Computed values

compound & symmetry & system & method & remark & cell volume per atom [Å³/atom] & observed \\
\hline
trigonal SnSi2Ge3 & P3m1, trigonal & - & MS-B86bl & - & 23.8 & - \\
La3PdAl3Si2 & P-62m & - & r²SCAN & - & 22.3 & - \\
tetragonal LuGeS & P4/nmm, tetragonal & - & PET-MAD-S 1.6 (machine-learned potential) & - & 19.6 & - \\
tetragonal BaMnGe & P4/nmm, tetragonal & -2% biaxial strain parallel to (100) & GGA-PBEsol & doubtful: this method may have relaxed the cell to another structure than the given one & 26.3 & unstrained BaMnGe (P4/nmm): volume = 26.93 Å³/atom (diffraction) \\
orthorhombic Mg3SeO2 & Cmc21, orthorhombic & - & BLYP & - & 16.3 & - \\
tetragonal Sc2GaN3 & I4/mmm, tetragonal & - & HSE06 & - & 10.8 & - \\
Pb2SeTe & C2/m & - & r²SCAN & - & 32.1 & - \\
Sr2SnTe3Se & Ama2 & - & r²SCAN+rVV10 & - & 35.3 & - \\
tetragonal GeSiS4 & I-4, tetragonal & - & PET-OMat-S (machine-learned potential) & - & 24.4 & - \\
monoclinic Na2CaHfTe4 & P2/m, monoclinic & 4 GPa & r²SCAN & - & 27.6 & - \\
cubic Be4IrGa & F-43m, cubic & - & MS2 & - & 9.6 & - \\
orthorhombic Ag4CuNCl2 & Immm, orthorhombic & - & GGA-PBEsol & - & 18.9 & - \\